{"compound": "AgAu5In", "space_group": "Cm", "method": "PET-OMAD-S (machine-learned potential)", "formation energy from the elements [eV atom⁻¹]": -0.09}
{"compound": "AsClSe", "space_group": "P63mc", "method": "LDA", "lowest zone-centre optic mode frequency (negative when imaginary) [cm^-1]": 28.85}
{"compound": "CdBePH", "space_group": "P3m1", "method": "PBEsol", "remark": "without LO-TO splitting", "highest phonon wavenumber at q = 0 (without LO–TO splitting) [cm^-1]": 1335}
{"compound": "AlRhNiZn", "space_group": "Imm2", "method": "r2SCAN", "mean density of states in a window of roughly ±0.4 eV centred on E_F [states/eV per atom]": 0.400, "ω_max(Γ) of the simulation cell [cm^-1]": 321.6}
{"compound": "Hf2CrMn3", "space_group": "R-3m", "system": "+1.5% uniaxial strain along [1-100], other dimensions held", "method": "r2SCAN", "remark": "doubtful", "mean NN distance [Å]": 2.641, "shortest Hf nearest-neighbour distance [Å]": 2.917, "first-shell Hf bond distance (max.) [Å]": 3.201}
{"compound": "Cu3Mo3Rh2", "space_group": "Amm2", "method": "PBEsol", "formation energy from the elements [eV atom⁻¹]": 0.16}
{"compound": "beta-tungsten monoboride", "space_group": "Cmcm", "system": "+2.4% strain along [010], no Poisson relaxation", "method": "r2SCAN", "mean NN distance [Å]": 2.097, "shortest B nearest-neighbour distance [Å]": 1.865, "first-shell B bond distance (max.) [Å]": 1.865}
{"compound": "AuNaSe2Sn", "space_group": "P2/c", "method": "PBEsol", "remark": "doubtful: the gap is so narrow that the bands may be inverted", "electron band mass [m0]": 0.28}
{"compound": "Zr6BSi2", "space_group": "P-62m", "method": "PBEsol", "remark": "without LO-TO splitting", "highest phonon wavenumber at q = 0 (without LO–TO splitting) [cm^-1]": 513}
{"compound": "AgSe4Sr2Y", "space_group": "P2/m", "method": "r2SCAN", "calculated minimum direct band gap [eV]": 1.598}
{"compound": "CuPt6Sc", "space_group": "P4/mmm", "method": "HSE06", "mean density of states in a window of roughly ±0.2 eV centred on E_F [states/eV per atom]": 0.721}
{"compound": "CoAl7", "space_group": "P2/m", "method": "SCAN", "volume [A^3/atom]": 14.7}
{"compound": "AlAsGa2S3", "space_group": "Cm", "method": "TPSSh", "calculated bandgap energy [eV]": 1.66}
{"compound": "AlB2-type CrB2", "space_group": "P6/mmm", "method": "PBEsol", "magnetic moment per atom [Bohr magnetons per atom]": 0.21}
{"compound": "ceria (CeO2)", "space_group": "Fm-3m", "method": "SevenNet-l3i5 (machine-learned potential)", "volume [A^3/atom]": 13.6, "experimental value": "volume = 13.20 Å³/atom (diffraction)"}
{"compound": "Al2S2Se", "space_group": "C2/m", "method": "HISS", "calculated bandgap energy [eV]": 3.25}